Computed values

According to r²SCAN+D4, AsNaO₄Zn (space group I4̄) (remark: without LO-TO splitting) has a highest zone-center phonon of 838 cm-1.
At the DFT (LDA) level, NaLiH4O2BrI (space group Pm) (at 2 GPa) shows a volume of 13.4 Å³/atom.
At the DFT-r2SCAN level, Br₄Cl₂Rb₂Zr (space group C2/m) (at the lattice parameters of Rb₂TiCl₂Br₄) shows a lowest optical phonon at the zone centre (negative if imaginary) of 18.57 cm⁻¹, a mean electronic relative permittivity of 3.321 and a long-wavelength refractive index (mean over directions) of 1.823.
According to DFT-PBEsol, MgO₃Zn₂ (space group I4̄m2) (5 GPa) has a volume of 11.4 Å³/atom.
According to DFT-PBEsol, NbNi₂ (space group P6/mmm) has a density of states within about 0.2 eV of the Fermi level of 1.415 states/eV per atom, a mean Fermi velocity of 3.090 10⁵ m/s, a shear modulus (Hill average) of 45.67 GPa, a Young's modulus (Hill average) of 128.1 GPa, an elastic constant C11 of 318.2 GPa and an elastic constant C12 of 224.9 GPa.
According to DFT-PBEsol, Al₂Na₂SSe₃ (space group C2) has an electron effective mass of 0.23 m_e.
According to DFT-HSE06, Al₂Cu₂S₃Se (space group C2) has a volume of 19.4 Å³/atom.
According to PBEsol+D3(BJ), AgAu₃Zn₄ (space group R3̄m) (10 GPa) has a calculated band gap of 0.00 eV.
At the DFT-HSE06 level, Cs₂HfNa₂Te₄ (space group C222) shows a volume of 45.4 Å³/atom.
At the DFT-PBEsol level, CaCuSiY (space group F4̄3m) shows a density of states within about 0.2 eV of the Fermi level of 0.428 states/eV per atom, a mean Fermi velocity of 4.288 10⁵ m/s, a shear modulus (Hill average) of 38.89 GPa, a Young's modulus (Hill average) of 97.79 GPa, an elastic constant C11 of 107.4 GPa and an elastic constant C12 of 47.03 GPa.
At the evGW0@PBEsol level, calcio-olivine (Ca₂O₄Si) shows a calculated smallest direct gap of 6.952 eV.
According to DFT-r2SCAN, BeHg₂Te₄Zn (space group Pmm2) has a formation energy of -0.32 eV/atom.
According to DFT (LDA), Mg₂S₄TeZn₃ (space group R3m) (remark: doubtful: the gap is so narrow that the bands may be crossed or inverted) has a calculated smallest direct gap of 0.068 eV.
At the DFT-r2SCAN level, O₆PbRuSc₂ (space group R3) ((0001)-plane biaxial strain: +1%) shows a magnetic moment of 0.20 μB/atom.
At the DFT-PBEsol level, Heusler GaNi₂Ti (space group Fm3̄m) shows a volume of 12.3 Å³/atom. In the lab, it shows a volume of 12.71 Å³/atom (diffraction).
At the DFT-r2SCAN level, Ni₂PdPtSi₂ (space group P4mm) (-1.6% uniaxial strain parallel to [001]) shows a mean transverse strain of 0.588 %.
According to rev-vdW-DF2, Zr3S2Se2Te2 (space group P3m1) has a density of states within about 0.2 eV of the Fermi level of 0.242 states/eV per atom.
According to DFT-PBEsol, CdZnSeTe (space group I212121) (at 8 GPa) has a lowest optical phonon at the zone centre (negative if imaginary) of 14.20 cm⁻¹.
According to DFT-PBEsol, CuSe₂W (space group P6₃mc) has a formation energy of -0.04 eV/atom.
According to DFT-r2SCAN, AsMoNi (space group P6̄2m) has a lattice constant a of 5.977 Å, a lattice constant c of 3.887 Å, a density of 9.512 g/cm³ and a mean distance to the nearest neighbour of 2.382 Å.
According to MS1, ErO₄V (space group I4₁/a) has a magnetic moment of 0.50 μB/atom.
According to DFT-PBEsol, CSnTa₂ (space group R3̄m) has an elastic constant C44 of -5.00 GPa, a Drude plasma energy (mean over directions) of 6.000 eV, a Drude plasma energy (in the basal plane) of 6.030 eV, a Drude plasma energy (along c) of 5.939 eV, a resistivity times mean free path, ρλ (mean over directions) of 8.978 10⁻¹⁶ Ω m² and a resistivity times mean free path, ρλ (in the basal plane) of 9.305 10⁻¹⁶ Ω m².
At the DFT-HSE06 level, omega-Ti (+2.4% [11̄00] uniaxial strain, lateral dimensions fixed) shows a lowest optical phonon at the zone centre (negative if imaginary) of 52.06 cm⁻¹.
At the DFT-r2SCAN level, Mo₂Ti₂Zr (space group R3̄m) shows a resistivity at 300 K of 62.8 μΩ cm.